{"formula": "CsAg2PS4", "sg": "C2/c", "xc": "r²SCAN+rVV10", "volume per atom [Å^3/atom]": 25.1}
{"formula": "NIBr", "sg": "C2/m", "xc": "r²SCAN+rVV10", "volume per atom [Å^3/atom]": 33.0}
{"formula": "HgBeF2", "sg": "Fd-3m", "xc": "HSE06+D3", "volume per atom [Å^3/atom]": 13.0}
{"formula": "Sc5Zr5Si6", "sg": "Amm2", "xc": "r2SCAN meta-GGA", "volume per atom [Å^3/atom]": 19.2}
{"formula": "Chevrel LiMo6S8", "xc": "r2SCAN meta-GGA", "volume per atom [Å^3/atom]": 18.2}
{"formula": "Mo3B2", "sg": "P4/mbm", "xc": "r2SCAN meta-GGA", "volume per atom [Å^3/atom]": 11.4}
{"formula": "Tl4O", "sg": "P-3m1", "xc": "r²SCAN+rVV10", "volume per atom [Å^3/atom]": 24.8}
{"formula": "Ga3SbSe2Br2", "sg": "Imm2", "xc": "r2SCAN meta-GGA", "volume per atom [Å^3/atom]": 30.1}
{"formula": "LiTaN2", "sg": "P6_3/mmc", "xc": "r²SCAN+rVV10", "volume per atom [Å^3/atom]": 10.5}
{"formula": "K2PtAs2", "sg": "Cmcm", "xc": "r²SCAN+rVV10", "volume per atom [Å^3/atom]": 27.3}
{"formula": "HfTaH4", "sg": "I41/amd", "xc": "r2SCAN meta-GGA", "volume per atom [Å^3/atom]": 8.1}
{"formula": "HoTl4In5", "sg": "Cmmm", "xc": "r2SCAN meta-GGA", "volume per atom [Å^3/atom]": 27.5}
{"formula": "LiGeBO4", "sg": "I-4", "xc": "r2SCAN meta-GGA", "volume per atom [Å^3/atom]": 10.0, "observed": "volume 9.99 Å³/atom (diffraction)"}
{"formula": "PbPtF8", "sg": "P-1", "xc": "r²SCAN+rVV10", "volume per atom [Å^3/atom]": 12.9}
{"formula": "BiAlB2S6", "sg": "P1", "xc": "r²SCAN+rVV10", "volume per atom [Å^3/atom]": 23.9}
{"formula": "demicheleite-(I) (BiSI)", "xc": "r²SCAN+rVV10", "volume per atom [Å^3/atom]": 30.9, "observed": "volume 29.62 Å³/atom (diffraction)"}
{"formula": "BaNbN2", "sg": "P4/nmm", "xc": "r²SCAN+rVV10", "volume per atom [Å^3/atom]": 16.9}
{"formula": "CoIrB2", "sg": "P-6m2", "xc": "r2SCAN meta-GGA", "volume per atom [Å^3/atom]": 9.3}
{"formula": "RbB6", "sg": "Pm-3m", "xc": "r2SCAN meta-GGA", "volume per atom [Å^3/atom]": 11.1}
{"formula": "CsZnF3", "sg": "P6_3/mmc", "xc": "r2SCAN meta-GGA", "volume per atom [Å^3/atom]": 17.9}
{"formula": "BaAgGe", "sg": "P-6m2", "xc": "r2SCAN meta-GGA", "volume per atom [Å^3/atom]": 28.9}
{"formula": "KMn2AsSe", "sg": "I4mm", "xc": "r²SCAN+rVV10", "volume per atom [Å^3/atom]": 23.6}
{"formula": "Y2C2S", "sg": "C2/m", "xc": "r²SCAN+rVV10", "volume per atom [Å^3/atom]": 16.8}
{"formula": "RaCd2As2", "sg": "I4/mmm", "xc": "r2SCAN meta-GGA", "volume per atom [Å^3/atom]": 27.6}